Calculated properties

BN (F-43m), +3.6% uniaxial strain along [001]; r2SCAN (remark: without LO-TO splitting); maximum zone-center phonon frequency (no LO-TO splitting) 1020 cm^-1; vs experiment: unstrained BN (zinc blende (cubic), F-43m): highest zone-centre phonon = 1056 cm⁻¹ (Raman scattering)
In2PAs (P3m1, trigonal), ε_biax = +2.4% in the (0001) plane; SevenNet-0 (machine-learned potential) (remark: without LO-TO splitting); maximum zone-center phonon frequency (no LO-TO splitting) 302 cm^-1
GaKRbF5 (Pmmm, orthorhombic); r2SCAN (remark: without LO-TO splitting); maximum zone-center phonon frequency (no LO-TO splitting) 523 cm^-1
Cd3MgS4 (P-4m2, tetragonal); r2SCAN (remark: without LO-TO splitting); maximum zone-center phonon frequency (no LO-TO splitting) 358 cm^-1
HgCN2 (mercury(II) cyanamide) (P21/c, monoclinic), ε_biax = +1.5% in the (010) plane; r²SCAN+rVV10 (remark: without LO-TO splitting); maximum zone-center phonon frequency (no LO-TO splitting) 2107 cm^-1
ZnPbRb2F6 (Fm-3m, cubic); r2SCAN (remark: without LO-TO splitting); maximum zone-center phonon frequency (no LO-TO splitting) 488 cm^-1
Al3GaAs3Sb (Cm, monoclinic), ε_biax = -1% in the (100) plane; PBEsol (remark: without LO-TO splitting); maximum zone-center phonon frequency (no LO-TO splitting) 359 cm^-1
NbW4Mo (C2/m), +3% uniaxial strain along [010], other dimensions held; MACE-MPA-0 (machine-learned potential) (remark: without LO-TO splitting); maximum zone-center phonon frequency (no LO-TO splitting) 241 cm^-1
W2GeC (P63/mmc, hexagonal); optB88-vdW (remark: without LO-TO splitting); maximum zone-center phonon frequency (no LO-TO splitting) 616 cm^-1
GaCsPH (P3m1, trigonal); r²SCAN+D4 (remark: without LO-TO splitting); maximum zone-center phonon frequency (no LO-TO splitting) 1681 cm^-1
GaCuRhIr (F-43m, cubic); PBEsol (remark: without LO-TO splitting); maximum zone-center phonon frequency (no LO-TO splitting) 234 cm^-1
Ru (ruthenium), [11-20] axis strained uniaxially by +3%; GFN1-xTB (tight binding) (remark: without LO-TO splitting); maximum zone-center phonon frequency (no LO-TO splitting) 200 cm^-1
TaBa2CsO5 (Immm, orthorhombic); PBEsol (remark: without LO-TO splitting); maximum zone-center phonon frequency (no LO-TO splitting) 668 cm^-1
Mg2GeO4 (Fd-3m); r2SCAN (remark: without LO-TO splitting); maximum zone-center phonon frequency (no LO-TO splitting) 771 cm^-1; vs experiment: highest zone-centre phonon = 777 cm⁻¹ (powder, Raman)
Al3NPAs (Imm2); r2SCAN (remark: without LO-TO splitting); maximum zone-center phonon frequency (no LO-TO splitting) 535 cm^-1
Pt3RhCu2Al6 (I4mm), +1% biaxial strain in the (001) plane; r2SCAN (remark: without LO-TO splitting); maximum zone-center phonon frequency (no LO-TO splitting) 347 cm^-1